DFT results

At the r²SCAN level, MgGeN2 (Pca21) shows a formation energy from the elements of -0.72 eV atom⁻¹.

At the r²SCAN+rVV10 level, MoO3 (molybdenum(VI) oxide) (Amm2) shows a formation energy from the elements of -2.06 eV atom⁻¹. Experimentally, MoO3 (Pnma) has a formation enthalpy of -737 kJ/mol.

At the r²SCAN+U level, TiNb2V2O6 (Cmcm) shows a formation energy from the elements of -2.48 eV atom⁻¹.

At the r²SCAN+U level, columbite-type magnesium metavanadate shows a formation energy from the elements of -2.53 eV atom⁻¹. In the lab, MgV2O6 (C2/m) shows a formation enthalpy of -526.19 kcal/mol, or -2.5353 eV/atom (298 K).

According to HSE, Ca3Mg3Al4C4O4 (R-3m) has a formation energy from the elements of -1.35 eV atom⁻¹.

At the r²SCAN+D4 level, bismuthinite (Bi2S3) (Pnma) shows a formation energy from the elements of -0.45 eV atom⁻¹. Experiment gives it a formation enthalpy of -143.1 kJ/mol (298 K, tabulated standard enthalpy of formation).

According to r²SCAN+rVV10, In2IF2 (I4/mmm) has a formation energy from the elements of -1.55 eV atom⁻¹.

At the r²SCAN level, Sc2VC2N (P63/mmc) shows a formation energy from the elements of -1.13 eV atom⁻¹.

At the rev-vdW-DF2 level, Pb3BiAuSeS4 (Cm) shows a formation energy from the elements of -0.42 eV atom⁻¹.

According to r²SCAN, Sc3Te2Se (R-3m) has a formation energy from the elements of -1.51 eV atom⁻¹.

According to r²SCAN0, Y2W3O12 (yttrium tungstate) (Pbcn) has a formation energy from the elements of -2.78 eV atom⁻¹.

At the r²SCAN+U level, TiNbO4 (Pnc2) shows a formation energy from the elements of -3.11 eV atom⁻¹.

At the r²SCAN+U level, LuCu6Ta7O22 (C2) shows a formation energy from the elements of -2.57 eV atom⁻¹.

According to r²SCAN, TiVTc2 (Fm-3m) has a formation energy from the elements of -0.50 eV atom⁻¹.

At the r²SCAN level, LaMn3 (Pm) shows a formation energy from the elements of 0.11 eV atom⁻¹.

At the r²SCAN level, Nb9Ge2Sb (P-3c1) shows a formation energy from the elements of -0.34 eV atom⁻¹.

At the r²SCAN level, Ca2ReAgH6 (Fm-3m) shows a formation energy from the elements of -0.36 eV atom⁻¹.

According to r²SCAN, NaNiGa2Al4 (P4/mmm) has a formation energy from the elements of -0.28 eV atom⁻¹.

According to r²SCAN, NaMnTe2 (Pc) has a formation energy from the elements of -0.59 eV atom⁻¹.

At the HSE level, BeTe (F-43m) shows a formation energy from the elements of -0.50 eV atom⁻¹.

At the r²SCAN level, enargite (Cu3AsS4) shows a formation energy from the elements of -0.28 eV atom⁻¹. Experiment gives it a formation enthalpy of -179 kJ/mol (enargite, 298.15 K).

At the r²SCAN level, NdB2C (R-3m) shows a formation energy from the elements of -0.51 eV atom⁻¹.

At the r²SCAN+rVV10 level, CaY3Te4 (Pm-3m) shows a formation energy from the elements of -1.63 eV atom⁻¹.

According to r²SCAN, Ag (silver) (Pmna) has a formation energy from the elements of 0.03 eV atom⁻¹.

At the r²SCAN level, HgPd3Au4Po4Te6 (C2/m) shows a formation energy from the elements of -0.10 eV atom⁻¹.

According to r²SCAN, V5CN4 (P-6m2) has a formation energy from the elements of -1.12 eV atom⁻¹.

At the r²SCAN level, ZnGa (I41md) shows a formation energy from the elements of 0.07 eV atom⁻¹.

At the HSE level, Cu2GeO3 (Ama2) shows a formation energy from the elements of -1.04 eV atom⁻¹.

According to HSE, SnGe5Si4 (I-4) has a formation energy from the elements of 0.04 eV atom⁻¹.

According to r²SCAN+U, NiPd3O4 (Pnnm) has a formation energy from the elements of -0.77 eV atom⁻¹.

According to r²SCAN+rVV10, CaSn2S2 (P-3m1) has a formation energy from the elements of -1.07 eV atom⁻¹.

According to r²SCAN+rVV10, Sb4O4BrF3 (Pm) has a formation energy from the elements of -1.72 eV atom⁻¹.